Simulation summary

Crystal  Space group  System  Theory  Remark  Result  observed
C16H14IN3S2  P1, #1  -  rVV10  doubtful  effective mass of electrons 3.95 m₀  -
Sn2ZnO2Cl2  C2/m, #12  -  HSE06  -  calculated minimum vertical band gap 3.338 eV  -
FeRhPdGa  F-43m, #216  -  LDA  -  density of electronic states g(E) within roughly 0.2 eV on either side of the Fermi level 1.084 states/eV per atom; mean Fermi velocity ⟨vF⟩ 2.170 10⁵ m/s; spin polarisation near the Fermi level -72.76 %; highest spin magnetic moment among all atomic sites 2.925 Bohr magnetons  -
NbTi2O6  P4_2/mnm, #136  -  PBEsol  -  mean atomic volume 11 Å^3/atom  -
Mo2Ta2S5Se3  P3m1, #156  at 3 GPa  SG4  -  density of electronic states g(E) within roughly 0.4 eV on either side of the Fermi level 0.455 states/eV per atom  -
Co2NiSn  P4/mmm, #123  -  HSE06  -  elastic stiffness constant C44 40.67 GPa; highest spin magnetic moment among all atomic sites 1.933 Bohr magnetons  -
MgCrSi4O10  P4/ncc, #130  -  HSE06  -  magnetization M 0.2 μB per atom  -
W2Pt2S3Se5  Pm, #6  -  rev-vdW-DF2  -  mean atomic volume 20 Å^3/atom  -
NaYSSe  R3m  +4.5% shear strain between [0001] and [1-100]  LDA  -  optical absorption threshold at 10 per micron 2.769 eV; R at 589 nm 24.01 %; refractive index n (λ = 589 nm) 2.922; absorption index k at 589 nm 0.000; refractive index n (λ = 193 nm) 2.056; absorption index k at 193 nm 2.062  -
CdF2  Pnma, #62  +3% biaxial strain in the (010) plane  BLYP  -  effective mass of electrons 0.35 m₀  unstrained CdF2 (Fm-3m): electron mass = 0.4 m_e
Ag2BiTlSe4  C2/m, #12  -  rMS-RPBEl  -  density of electronic states g(E) within roughly 0.2 eV on either side of the Fermi level 0.382 states/eV per atom  -
SrMgPt4Sn2  R-3m, #166  -  r2SCAN  -  mean atomic volume 20 Å^3/atom  -
cation-ordered rock-salt Li3NbO4  -  -  PBEsol  -  median ħω of optical transitions 8.155 eV  -
FeZn6  Fm-3m  +2% biaxial strain in the (111) plane  PBEsol  -  density of electronic states g(E) within roughly 0.2 eV on either side of the Fermi level 0.294 states/eV per atom; spin polarisation near the Fermi level 33.53 %; magnetocrystalline anisotropy energy (positive for an easy axis) 0.002 meV atom⁻¹; Ku 0.025 MJ/m³; orbital moment m_orb of the most strongly magnetic element 0.034 Bohr magnetons; total energy per atom referenced to zero strain 6.917 meV atom⁻¹  -
Pb2Cd3SeTe4  I4mm, #107  at 1.5 GPa  SOGGA11  -  mean atomic volume 28 Å^3/atom  -
YPO4  P6_222, #180  -  GW (G₀W₀@HSE06)  -  calculated bandgap 7.7 eV  YPO4 (I41/amd): optical gap = 8.55 eV (powder, 7 K, exciton peak in VUV luminescence excitation spectrum)
Ba2SrFe3O9  P-3m1, #164  +0.75% shear strain between [11-20] and [1-100]  r2SCAN  doubtful: the cell's symmetry or starting geometry may have kept it from a lower structure  density of electronic states g(E) within roughly 0.4 eV on either side of the Fermi level 0.158 states/eV per atom; total energy per atom referenced to zero strain 0.215 meV atom⁻¹  -
CoNi3  I4/mmm  -  LDA  -  ΔEf 0.0 eV/atom  -
W5Mo4  I4/mmm  +4.5% uniaxial strain along [110]  r2SCAN  -  average strain perpendicular to the loading direction -1.178 %  -
TiCo4Pt  F-43m, #216  -0.5% biaxial strain in the (111) plane  LDA  -  magnetization M 0.8 μB per atom  -
Hf6Zn4InPb  I4/mmm, #139  +2% biaxial strain in the (001) plane  HSE06  -  density of electronic states g(E) within roughly 0.4 eV on either side of the Fermi level 0.571 states/eV per atom; mean in-plane stress (negative in compression) 2.822 GPa  -
YRu3AlBi  P-6m2  -  vdW-DF-C09  -  density of electronic states g(E) within roughly 0.2 eV on either side of the Fermi level 1.042 states/eV per atom; spin polarisation near the Fermi level -4.74 %; highest spin magnetic moment among all atomic sites 0.143 Bohr magnetons  -
Ba4TiRu3O12  R-3m, #166  at 7.5 GPa  r2SCAN  -  mean atomic volume 13 Å^3/atom  -
Pt2PbSn  Fdd2, #43  -  r2SCAN  -  Debye temperature (elastic) 203.0 K  -
MgAl2PbO6  R3, #146  -  PBEsol  -  ΔEf -2.4 eV/atom  -
SiO2  Ama2, #40  at 16 GPa  HSE06  -  maximum first-shell bond length around oxygen 1.604 angstrom; change in cell volume -28.55 %  -
PbGe2Cl6  C2/m, #12  -2% uniaxial strain along [100]  r2SCAN  -  effective mass of electrons 0.54 m₀  -
Ag2TiTe3  Cmc2_1, #36  -  SevenNet-0 (machine-learned potential)  -  polycrystalline shear modulus in the Voigt-Reuss-Hill approximation 7.43 GPa; E_Hill 20.90 GPa; Poisson's ratio (Voigt–Reuss–Hill average) 0.406; isotropic aggregate VP 2.934 km/s; vt (polycrystal) 1.164 km/s; Debye temperature (elastic) 122.9 K  -
Mn2AlGaGe2  Imma, #74  spins alternating (110) planes  HSE06  doubtful: it includes the strain energy of another functional's geometry  E − EFM (FM-initialized reference) -71.22 meV per Mn atom  -
SrMnCl4  P2/m, #10  -  M11  -  magnetization M 0.8 μB per atom  -
Kr  Fm-3m, #225  +1% biaxial strain in the (111) plane  HSE06+D3  -  cell parameter a 6.050 angstrom; volumetric mass density 2.513 g/cc; average distance from each atom to its closest neighbor 4.261 angstrom; minimum distance from Kr to its nearest neighbors 4.261 angstrom; maximum first-shell bond length around krypton 4.295 angstrom  unstrained Kr (fcc, Fm-3m): a = 5.721 Å (80 K), density = 3.09 g/cm³
half-Heusler TiPtGe  -  -0.75% uniaxial strain along [110]  r2SCAN  -  directional harmonic mean hole mass ⟨1/mh*⟩⁻¹ 0.637 m₀; total energy per atom referenced to zero strain 0.573 meV atom⁻¹; uniaxial stress σ (positive in tension) -1.388 GPa  -